First-principles data

alpha-cesium antimony chloride (P-3m1, #164), in the Cs₃As₂Cl₉ lattice by HSE06 hybrid DFT -> mean NN distance 2.814 angstrom, mean distance d_avg of the 3 nearest atoms from the Sb site 2.492 angstrom
B2 ruthenium aluminide (Pm-3m, #221), uniaxial strain ε = -2.4% along [001] by r2SCAN meta-GGA -> density ρ 8.093 g/cm^3, mean NN distance 2.575 angstrom, min. Ru–1NN distance 2.575 angstrom, distance from Ru to its farthest first-shell neighbor 2.575 angstrom, mean transverse normal strain 0.770 % [measured: unstrained RuAl (CsCl type (B2), Pm-3m): density = 7.87 g/cm³ (theoretical density)]
LaHF₂ (R3m, #160) by SCAN (remark: doubtful: it includes the strain energy of another functional's geometry) -> ΔEf -3.13 eV atom⁻¹
HgSbAs (P3m1) by PET-OMAD-S (machine-learned potential) -> frequency of the lowest Γ-point optical mode (negative values denote imaginary frequencies) 68.45 1/cm
PtMn (P4/mmm) by HSE06 hybrid DFT -> DOS within ~0.4 eV of EF 0.245 states/eV per atom, maximum local spin moment 4.410 μB [measured: ordered moment = 4.3 μB (powder, for Mn, 295 K, neutron diffraction)]
ordered Mg₀.₂₅Zn₀.₇₅S₀.₅Se₀.₅ (R3m, #160) by DFT-LDA (remark: doubtful: it includes the strain energy of another functional's geometry) -> ΔEf -0.71 eV atom⁻¹
YScV2O8 (I-4), +0.75% biaxial strain in the (001) plane by DD-r2SCANH -> calculated bandgap 4.61 eV
GaMn₂Ge (Fm-3m, #225) by PET-OMat-S (machine-learned potential) -> frequency of the lowest Γ-point optical mode (negative values denote imaginary frequencies) 144.3 1/cm